Computed values

Calculations on the calcium yttrium tin oxide CaY$_2$SnO$_6$ (R3) (+1.5% biaxial strain in the (10-10) plane) with B3PW91 yield a theoretical smallest direct gap of 5.651 eV.

With AM05, we obtain for Al$_2$NP (Pmn2$_1$) (-1% biaxial strain in the (001) plane) a theoretical smallest direct gap of 0.229 eV.

Calculations on the magnesium lutetium hafnium oxide MgLu$_2$HfO$_6$ (R3) with DFT-HSE06 yield a theoretical smallest direct gap of 6.344 eV.

With DFT-HSE06, we obtain for the sodium zinc phosphide NaZnP (P$\bar{6}$m2) a theoretical smallest direct gap of 1.679 eV.

With DFT-PBEsol, we obtain for K2AuCuSe2 (C2/m) a theoretical smallest direct gap of 1.350 eV.

With DFT-HSE06, we obtain for the aluminum niobium oxide AlNbO$_4$ (F$\bar{4}$3m) (at 2 GPa) a theoretical smallest direct gap of 6.621 eV.

With DFT-HSE06, we obtain for zinc blende ZnTe a theoretical smallest direct gap of 2.239 eV. In experiments on it, the band gap is 2.39 eV (2 K).

Calculations on Cd3Zn2Se2Te3 (R3m) (+0.75% biaxial strain in the (0001) plane) with DFT-r2SCAN yield a theoretical smallest direct gap of 0.834 eV.